PBEsol gives CaPtAgGe2 (F222) (on the lattice of SrPtAgGe2) (remark: without LO-TO splitting) a top zone-centre optical mode of 219 1/cm.
HSE06+D3 gives Ti$_{3}$SeO$_{5}$ (P31m) (remark: without LO-TO splitting) a top zone-centre optical mode of 653 1/cm.
r2SCAN gives NaBiO$_{2}$ (C2/c) (remark: without LO-TO splitting) a top zone-centre optical mode of 494 1/cm.
r2SCAN gives Li$_{2}$CrO$_{2}$ (P$\bar{3}$m1) (remark: not the ground state; without LO-TO splitting) a top zone-centre optical mode of 732 1/cm.
r2SCAN+D4 gives wurtzite ZnSe (P6$_{3}$mc) ((10$\bar{1}$0) plane strained biaxially by -3%) (remark: without LO-TO splitting) a top zone-centre optical mode of 238 1/cm. Experiment gives unstrained ZnSe (zinc blende, F-43m) a highest zone-centre phonon of 205 cm⁻¹ (powder, 300 K, Raman scattering).
r2SCAN gives Rb$_{2}$TeCl$_{4}$I$_{2}$ (I4/m) (remark: without LO-TO splitting) a top zone-centre optical mode of 260 1/cm.
PET-MAD-S 1.6 (machine-learned potential) predicts that AlB$_{3}$As$_{4}$ (R3m) (at a pressure of 10 GPa) (remark: without LO-TO splitting) has a top zone-centre optical mode of 725 1/cm.
rVV10 predicts that ordered Sn$_{0.5}$Ge$_{0.5}$Se$_{2}$ (C2/m) ((100) plane strained biaxially by -0.75%) (remark: without LO-TO splitting) has a top zone-centre optical mode of 235 1/cm.
r2SCAN predicts that Sb$_{4}$Al$_{3}$PAs$_{6}$ (R3m) (remark: without LO-TO splitting) has a top zone-centre optical mode of 478 1/cm.
HSE06 gives PdNi$_{2}$Al (P4/mmm) (under uniaxial strain of -1.5% in the [001] direction, other dimensions fixed) (remark: without LO-TO splitting) a top zone-centre optical mode of 297 1/cm.
r2SCAN predicts that KNaMg2Si4O10F2 (C2/m) (-4.5% uniaxial strain along [100]) (remark: without LO-TO splitting) has a top zone-centre optical mode of 1158 1/cm.
r2SCAN+D3(BJ) gives TeS$_{2}$ (C2) (+6.75% [001]/[010] shear strain) (remark: doubtful: it relaxed to a cell whose proportions differ from the given one's by over 8%; without LO-TO splitting) a top zone-centre optical mode of 417 1/cm.
r2SCAN predicts that Ga2AlN3 (P3m1) (at 20 GPa) (remark: without LO-TO splitting) has a top zone-centre optical mode of 850 1/cm.
LDA predicts that Zr$_{2}$MoPd (Fm$\bar{3}$m) (remark: without LO-TO splitting) has a top zone-centre optical mode of 204 1/cm.
PBEsol gives Ni$_{2}$PdGe (P4/mmm) (remark: without LO-TO splitting) a top zone-centre optical mode of 275 1/cm.
MACE-MPA-0 (machine-learned potential) gives TaPt (Pmma) (-2% [001] uniaxial strain) (remark: without LO-TO splitting) a top zone-centre optical mode of 154 1/cm.